First-principles data

r²SCAN+D3(BJ) predicts that Cd2Pb in Fm-3m has a density of states within about 0.2 eV of the Fermi level of 0.291 states/eV per atom and a mean Fermi velocity of 10.07 10⁵ m/s. DFT-r2SCAN predicts that BBaNPd in P4/nmm (constrained to the CaPdBN lattice) has a mean distance to the nearest neighbour of 1.863 Å and a mean distance from the Ba site to its 5 nearest neighbours of 2.658 Å. DFT-PBEsol predicts that PbSrTe2 in P4/mmm has an elastic constant C33 of 102.9 GPa, an elastic constant C44 of 10.99 GPa, a Poisson's ratio (Hill average) of 0.272, a longitudinal speed of sound in a polycrystal of 3.244 km/s, a transverse speed of sound in a polycrystal of 1.816 km/s and an elastic Debye temperature of 184.3 K. r²SCAN+D4 gives AlIn2Sb3 in I4/mmm a density of states within about 0.2 eV of the Fermi level of 0.562 states/eV per atom. DFT-r2SCAN predicts that Co3CuNi4 in Cm has a volume of 10.7 Å³ per atom. DFT-HSE06 predicts that AlNbO6Pb2 in Fm-3m has a bulk modulus of 190 GPa. DFT-HSE06 predicts that PbHg3STe3 in Pmm2 (remark: doubtful: it includes the strain energy of another functional's geometry) has an energy of formation of -0.25 eV per atom. DFT-r2SCAN gives Ag5Al4 in P-1 (ε_[001] = +1.5%, uniaxial) a lattice constant a of 4.997 Å, a lattice constant b of 5.002 Å, a lattice constant c of 7.056 Å, a density of 7.239 g/cm³, a mean distance to the nearest neighbour of 2.750 Å and a shortest distance from Ag to its first shell of neighbours of 2.732 Å. DFT-r2SCAN gives cubic perovskite F3NiRb (remark: doubtful) a hole mass (harmonic mean over directions) of 7.840 m_e. PET-OMAD-S (machine-learned potential) gives BiInPb in Cm an energy of formation of 0.03 eV per atom. r²SCAN+D3(BJ) predicts that C2H8MgN2O4S2 in P21/c (at 8 GPa) has a mean electron mass of 1.12 electron masses. PBEsol+D3(BJ) gives Al4CaLa in F-43m (remark: doubtful: it includes the strain energy of another functional's geometry) an energy of formation of -0.40 eV per atom. DFT-r2SCAN gives AsPt2Sr in I-42d a volume of 26.4 Å³ per atom. rev-vdW-DF2 gives CdSe2Sn in P3m1 (remark: doubtful: the gap is so narrow that the bands may be crossed or inverted) a calculated smallest direct gap of 0.081 eV. DFT-PBEsol predicts that Co3Cu in P-6m2 has a volume of 10.6 Å³ per atom. DFT-r2SCAN predicts that C3Ge3Pb4 in R3m has a density of 8.199 g/cm³, a mean distance to the nearest neighbour of 2.258 Å, a lattice constant a of 3.392 Å, a lattice constant c of 66.03 Å and a mean distance from the Pb site to its first shell of neighbours of 2.868 Å. DFT-HSE06 predicts that AgCu5Ni2 in Pmm2 (ε_[100] = -2%, uniaxial) has a volume of 12.2 Å³ per atom. MS2 predicts that AgBa2CuSb2 in P-6m2 (remark: doubtful: it includes the strain energy of another functional's geometry) has an energy of formation of -0.75 eV per atom. DFT-HSE06 predicts that MoNi3 in Pmmn has a volume of 11.4 Å³ per atom. In the lab, it shows a volume of 11.90 Å³/atom (diffraction). DFT-HSE06 predicts that SrNbNO2 in Ima2 (at 15 GPa) (remark: doubtful: two programs disagree under PBEsol) has a calculated band gap of 2.23 eV. Experiment gives SrNbNO2 (alloy, I4/mcm) at ambient pressure a band gap of 1.9 eV (optical absorption edge). AM05 predicts that Cu2GeS4Zn in Ama2 (-0.75% isotropic strain within the (100) plane) has a calculated band gap of 0.00 eV. Measurements on unstrained Cu2GeS4Zn (phase not stated) find a band gap of 1.95 eV. DFT-PBEsol gives Fe2Pd6V in Fmmm (remark: doubtful) a density of states within about 0.2 eV of the Fermi level of 0.794 states/eV per atom, a spin polarisation near the Fermi level of -47.19 %, a shear modulus (Hill average) of 81.65 GPa, a Young's modulus (Hill average) of 215.0 GPa, a largest spin moment on one atom of 2.904 μB and a Poisson's ratio (Hill average) of 0.317. HSE06+D3 predicts that C24H16S2 in P21/c (at 2 GPa) has a lattice constant a of 5.850 Å, a lattice constant b of 7.110 Å, a lattice constant c of 18.30 Å, a density of 1.651 g/cm³, a mean distance to the nearest neighbour of 1.199 Å and a shortest distance from C to its first shell of neighbours of 1.081 Å. Measurements on C24H16S2 (P21/c) find a = 6.148, b = 7.535 Å (single crystal, 293 K, single-crystal X-ray diffraction, on the paper's own axes). DFT-r2SCAN predicts that Mg4O7Zn3 in R-3m (R-3m chemical order, 43% hetero-pairs) has a density of 5.078 g/cm³, a mean distance to the nearest neighbour of 2.105 Å, a lattice constant a of 2.995 Å and a lattice constant c of 51.18 Å.